Computed values

With HSE06@PBE, we obtain for ordered Sn0.25Si0.75O2 (space group C2/m, no. 12) a computed band gap of 5.04 eV.
In experiments on TiCaO3 (orthorhombic, Pnma), the band gap is 3.6 eV. With DFT-PBEsol, we obtain for cubic TiCaO3 (space group Pm-3m, no. 221) a computed band gap of 1.81 eV.
With SCAN, we obtain for InY2AlN4 (space group P3m1) (+0.5% biaxial strain in the (0001) plane) a computed band gap of 1.45 eV.
Calculations on ordered Cd0.5Zn0.5Se0.5Te0.5 (space group P3m1, no. 156) (+2.25% isotropic strain within the (11-20) plane) with DFT-PBEsol yield a computed band gap of 0.31 eV.
With PBE0@PBE, we obtain for TaLuN2F2 (space group P-4m2, no. 115) a computed band gap of 4.36 eV.
With HSE06@PBE, we obtain for GeSi3O8 (space group Immm) (+0.75% biaxial strain in the (001) plane) a computed band gap of 5.70 eV.
With HSE06@PBE, we obtain for AlBN2 (space group Cm) a computed band gap of 4.28 eV.
Calculations on InAsO4 (space group P3121) (+0.8% biaxial strain in the (0001) plane) with DFT-PBEsol yield a computed band gap of 2.41 eV.
Calculations on TaS (space group P-6m2, no. 187) with DFT (LDA) yield a computed band gap of 0.00 eV.
With WC, we obtain for Pt9Re (space group P-6m2, no. 187) a computed band gap of 0.00 eV.
With DFT-PBEsol, we obtain for Pt4MoW6Nb (space group Pm, no. 6) (+2% isotropic strain within the (010) plane) a computed band gap of 0.00 eV.
Calculations on GeSi3 (space group P3m1) (-1% biaxial strain in the (10-10) plane) with GFN1-xTB (tight binding) yield a computed band gap of 0.26 eV.
Experiment gives unstrained GaAs (phase not stated) a band gap of 1.43 eV (E0 gap). Calculations on wurtzite GaAs (uniaxial [0001] strain of +1.2%) with GW (G0W0 from PBE) yield a computed band gap of 0.84 eV.
In the lab, Na0.5Bi0.5TiO3 (alloy, R3c) shows an optical gap of 3.03 eV (ceramic, direct-gap Tauc extrapolation, UV-visible Tauc plot). Calculations on Ti2BiNaO6 (space group R3, no. 146) with hybrid DFT (HSE06) yield a computed band gap of 3.94 eV.
With HSE06@PBE, we obtain for orthorhombic ZnSiN2 (space group Pna21) (-3% uniaxial strain along [010]) a computed band gap of 5.03 eV.
Calculations on MnFe4 (space group R-3m) with DFT-PBEsol (remark: doubtful) yield a computed band gap of 0.00 eV.
With DFT-PBEsol, we obtain for SnVS4 (space group Cmmm, no. 65) (1 GPa) a computed band gap of 0.00 eV.
With DFT-PBE, we obtain for Cd2PI (space group P3m1) (+2% uniaxial strain along [11-20]) (remark: doubtful: so small a gap may close between the k-points) a computed band gap of 0.06 eV.
With HSE06@PBE, we obtain for ZnBeSe2 (space group P3m1, no. 156) ([1-100], [0001] shear strain component = +1.5%) a computed band gap of 3.34 eV.
Calculations on Zr2LaNaO6 (space group I-42m, no. 121) (+3% isotropic strain within the (001) plane) with DFT-PBE yield a computed band gap of 3.51 eV.
With HSE06@PBE, we obtain for GaAlN2 (space group P3m1) (-2.4% biaxial strain in the (0001) plane) a computed band gap of 4.12 eV.
In experiments on unstrained Ga2PAs (alloy, F-43m), the band gap is 2.0 eV (300 K). With HSE06@PBE, we obtain for CuPt-ordered Ga2PAs (space group R3m) (-0.75% biaxial strain in the (11-20) plane) a computed band gap of 1.81 eV.
With PW91, we obtain for GeSb2Se2Te2 (space group Imm2, no. 44) (2 GPa) a computed band gap of 0.00 eV.
When In0.5Ga0.5N (alloy, wurtzite, P63mc) is measured, the band gap is 1.75 eV (film, 295 K, optical absorption). With HSE06@PBE, we obtain for ordered In0.5Ga0.5N (space group P3m1, no. 156) (6 GPa) a computed band gap of 1.53 eV.